Q: What does PBE+D3(BJ) give for MoS$_{3}$SeW (P3m1) (biaxially strained by +2% in the (0001) plane)?
A: The directional harmonic mean hole mass ⟨1/m$_{h}$*⟩⁻¹ is 0.647 m₀, the E$_{strained}$ − E$_{unstrained}$ is 11.85 meV/atom and the avg. in-plane stress (+ = tension) is 5.121 GPa.

Q: What does r²SCAN give for SSeTlY (R3m)?
A: The effective mass of electrons is 1.12 m₀.

Task: estimate the MACE-MPA-0 (machine-learned potential) result for AlMoPt$_{2}$ (Pmm2).
Answer: cell volume per atom 15.0 Å³ per atom

Q: What does MACE-MPA-0 (machine-learned potential) give for Mg3SnZn2O6 (Cm) (remark: without LO-TO splitting)?
A: The highest-frequency Γ mode without LO–TO splitting is 545 cm^-1.

Task: estimate the PET-OMAD-S (machine-learned potential) result for HfS$_{4}$Sn (Imma) (remark: without LO-TO splitting).
Answer: highest-frequency Γ mode without LO–TO splitting 328 cm^-1

Task: estimate the GFN1-xTB (tight binding) result for B1 PbTe (biaxially strained by -0.5% in the (110) plane).
Answer: cell volume per atom 30.0 Å³ per atom
When unstrained PbTe (Fm-3m) is measured, the volume is 33.60 Å³/atom (diffraction).

Q: What does revTPSS give for AuNiSi$_{4}$ (P4/mmm) (at 6 GPa)?
A: The calculated bandgap energy is 0.00 eV.

Task: estimate the PBEsol result for InCuSc2O4 (P-6m2).
Answer: cell volume per atom 13.4 Å³ per atom

Task: estimate the r2SCAN+D4 result for ClCuFH (R3m) (biaxially strained by +1% in the (0001) plane).
Answer: cell volume per atom 17.2 Å³ per atom

Task: estimate the LAK result for NiPt$_{2}$Ru (P4/mmm) (in the unit cell of RuNiCu$_{2}$).
Answer: magnetic moment per atom 0.73 μ_B/atom

Q: What does HSE06 give for O$_{3}$SrTi (P6$_{3}$/mmc)?
A: The calculated bandgap energy is 3.34 eV.
As measured, O3SrTi (perovskite) has a band gap of 3.2 eV (n-type anode, band-gap light photon energy).

Q: What does PBEsol give for La5N4As (C2/m)?
A: The cell volume per atom is 20.4 Å³ per atom.